DFT results

TaNbCu3Al3 (space group #99), -3% biaxial strain in the (001) plane / mBEEF / theoretical band gap 0.0 eV
ZnTlAlSe3Te (space group #1), -1% biaxial strain in the (001) plane / DFT (r2SCAN) / theoretical band gap 0.8 eV
NaLiZnS2 (space group #156) / r2SCAN0 / theoretical band gap 4.1 eV [experiment: NaLiZnS2 (alloy, P-3m1): band gap 3.41 eV (UV-Vis transmission)]
LiSr2AgO4 (space group #123), +3% uniaxial strain along [001], other dimensions held / AM05 / theoretical band gap 0.5 eV
Nb5MoSn2 (space group #115) / DFT-PBEsol / theoretical band gap 0.0 eV
Rb2NbCl6 (space group #225) / v2-sregTM / theoretical band gap 0.0 eV
Cd2Zn3S5 (space group #44) / hybrid DFT (HSE06) / theoretical band gap 2.7 eV
BiIn2SbTe6 (space group #6), -1.5% biaxial strain in the (001) plane / r2SCAN+D3(BJ) (remark: doubtful: the gap is so narrow that the bands may be crossed or inverted) / theoretical band gap 0.1 eV
Be2HgSSe2 (space group #36) / vdW-DF3-opt2 / theoretical band gap 1.8 eV
GaAlS3 (space group #9) / hybrid DFT (HSE06) / theoretical band gap 3.4 eV
SrMg2H6 (space group #162), -2.25% biaxial strain in the (11-20) plane / HISS / theoretical band gap 4.5 eV
YRh2GaBC (space group #42) / OFR2 / theoretical band gap 0.0 eV
Au3AlGa2O6 (space group #12) / HISS / theoretical band gap 2.1 eV
HgSc2Se4 (space group #111), on the lattice of HgGa2Se4 / revTPSS / theoretical band gap 0.8 eV
Nb3CoAl3Ga2 (space group #189) / DFT-PBEsol / theoretical band gap 0.0 eV
MgCdPt2In2 (space group #115), -2% biaxial strain in the (001) plane / hybrid DFT (HSE06) / theoretical band gap 0.0 eV
h-BN (space group P63/mmc) / TASK / theoretical band gap 5.8 eV [experiment: band gap 6.0 eV (hexagonal (α-BN), approximate)]
LaIrGe2Sn (space group #107) / DFT (LDA) / theoretical band gap 0.0 eV
BeCdO2 (space group #31) / hybrid DFT (HSE06) / theoretical band gap 2.7 eV
Hf2MoTiN2 (space group #38) / r2SCAN+D3(BJ) / theoretical band gap 0.0 eV
BaSb (space group P-6m2) / DFT (r2SCAN) / theoretical band gap 0.4 eV
Mg2Zn2S3Te (space group Amm2), at 1 GPa / AM05 / theoretical band gap 1.1 eV
CdGaAsSe (space group #160) / DFT-PBEsol (remark: doubtful: the gap is so narrow that the bands may be crossed or inverted) / theoretical band gap 0.1 eV
Li2Ag2SeS (space group #6) / M06 / theoretical band gap 2.6 eV